At the r2SCAN level, Hf₆PtAlSb (P6̄) shows an atomic volume of 20.7 A^3/atom.

At the r2SCAN level, Th2SnO2 (I4/mmm) shows an atomic volume of 20.8 A^3/atom.

According to r2SCAN, Th8O (Fm-3m) has an atomic volume of 29.4 A^3/atom.

According to r2SCAN, Hf₃CP (Cmcm) has an atomic volume of 15.9 A^3/atom.

According to r2SCAN, Hf₅ZnB₈ (Pmmm) has an atomic volume of 11.0 A^3/atom.

According to r2SCAN, Mn₇Ni₈Be (Pm3̄m) has an atomic volume of 12.0 A^3/atom.

According to r2SCAN, CsC9 (P6/mmm) has an atomic volume of 14.5 A^3/atom.

At the r2SCAN level, V₂CrC₃ (P6̄m2) shows an atomic volume of 9.0 A^3/atom.

At the r2SCAN level, PaHfN₂ (P4/mmm) shows an atomic volume of 13.5 A^3/atom.

According to PBEsol, NiCuAl3 (P3m1) has an atomic volume of 13.9 A^3/atom.

At the r2SCAN level, NdMg₂Pt (Cmcm) shows an atomic volume of 22.7 A^3/atom.

At the r²SCAN+rVV10 level, Sc₅W₂AlB₈C₂ (P6̄m2) shows an atomic volume of 10.9 A^3/atom.

At the PBEsol level, NiZnAs (F4̄3m) shows an atomic volume of 14.6 A^3/atom.

According to r2SCAN, Mg₃Zn₂In₅N₅S₅ (Pmc2₁) has an atomic volume of 18.1 A^3/atom.

At the r2SCAN level, Pd8Ge (I4/mmm) shows an atomic volume of 14.8 A^3/atom.

According to r2SCAN, Zr₃P (P4₂/n) has an atomic volume of 19.7 A^3/atom.

At the PBEsol level, Y₃P (P6₃/mmc) shows an atomic volume of 28.2 A^3/atom.

According to LDA, PaNi₂OsBe₂ (Cmmm) has an atomic volume of 12.2 A^3/atom.

At the r2SCAN level, Rb₂CaHf₃O₈ (R3̄m) shows an atomic volume of 17.5 A^3/atom.

At the r²SCAN+rVV10 level, Ba₃ReN₄Br (Pnma) shows an atomic volume of 21.9 A^3/atom.

At the r2SCAN level, AlTaO4 (P2/c) shows an atomic volume of 10.0 A^3/atom. Measurements on AlTaO4 (C2/m) find a volume of 11.73 Å³/atom (diffraction).

According to r2SCAN, ScTi₂C₃ (I4/mmm) has an atomic volume of 10.9 A^3/atom.

At the r²SCAN+rVV10 level, In₄BrF₃ (P1) shows an atomic volume of 23.3 A^3/atom.

According to r2SCAN, orthorhombic magnesium germanium nitride has an atomic volume of 11.8 A^3/atom.

According to r2SCAN, Na4TeO5 (P-1) has an atomic volume of 12.0 A^3/atom. Experiment gives it a volume of 11.88 Å³/atom (diffraction).

According to r2SCAN, Ta₂Ga (I4/mmm) has an atomic volume of 17.0 A^3/atom.

According to r2SCAN, MnFe₄CoRh₂ (P4/nmm) has an atomic volume of 12.7 A^3/atom.

According to r2SCAN, Al₅MoO₉ (P3̄) has an atomic volume of 8.9 A^3/atom.

At the r2SCAN level, CaCo2O4 (Cmcm) shows an atomic volume of 9.4 A^3/atom.

According to r2SCAN, Mg₃Zn₃In₂N₂S₆ (Pca2₁) has an atomic volume of 19.4 A^3/atom.

According to r2SCAN, Zr₂W₃Si (P4₃32) has an atomic volume of 17.7 A^3/atom.

At the r²SCAN+rVV10 level, NiAs-type VTe (P63/mmc) shows an atomic volume of 22.5 A^3/atom. In the lab, VTe (P63/mmc) shows a volume of 20.61 Å³/atom (diffraction).